Benchmark for alluaudite-type AgCo3(HPO4)2(PO4)

Volume
- calculated, r²SCAN+U: 10.32 Å³/atom
- lab: 10.46 Å³/atom (293 K, diffraction)